Calculated properties

Crystal  Symmetry  Theory  Average volume per atom [Å³ per atom]  observed
Pd5Al2  Cccm  r2SCAN meta-GGA  14.7  -
rhombohedral HfH₂Te  R3m  r2SCAN+rVV10  13.7  -
trigonal CaMg₂N₂  P-3m1  r2SCAN meta-GGA  13.1  -
beta-ThSi₂  -  r2SCAN meta-GGA  20.4  volume 19.35 Å³/atom (diffraction)
chalcopyrite MgSiP₂  -  HSE06 hybrid DFT  20.8  volume 20.65 Å³/atom (diffraction)
orthorhombic Y₃SiN  Cmcm  r2SCAN meta-GGA  20.9  -
orthorhombic ScInN₂  Pna2₁  HSE06 hybrid DFT  14.8  -
Ti3NbIr2  Cmmm  r2SCAN meta-GGA  15.4  -
tetragonal Zr₃TiZn₄  P4/mmm  r2SCAN meta-GGA  17.6  -
AuSCl  P-1  rev-vdW-DF2  24.1  -
monoclinic Ca₂AgGa₃  Cm  r2SCAN meta-GGA  21.4  -
Rh5Pt4  I4/mmm  r2SCAN meta-GGA  14.4  -
trigonal Zr₂NbC₃  P-3m1  r2SCAN meta-GGA  12.4  -
distorted trirutile CrTa₂O₆  -  r2SCAN+U  11.6  volume 11.64 Å³/atom (diffraction)
trigonal CaPbTeO₆  P312  r2SCAN meta-GGA  14.0  -
tetragonal CaCo₂P₂  I4/mmm  r2SCAN meta-GGA  14.0  -
monoclinic Al₅Sb₃Te₃  Cm  r2SCAN meta-GGA  30.7  -
orthorhombic MgZn₂Te₃  Cmc2₁  r2SCAN meta-GGA  30.3  -
rhombohedral Rb₂Cd₁₇  R-3m  r2SCAN meta-GGA  24.6  -
monoclinic CaY₂Te₄  P2/m  r2SCAN+rVV10  34.2  -
rhombohedral CdGaPS  R3m  r2SCAN meta-GGA  22.5  -
orthorhombic Sr₇Sn₃O₂  Cmmm  r2SCAN meta-GGA  28.4  -
wurtzite GaN  P63mc  r2SCAN+D4  11.3  volume 11.52 Å³/atom (diffraction)
tetragonal La₄SbTe₂  I-42d  r2SCAN+rVV10  31.8  -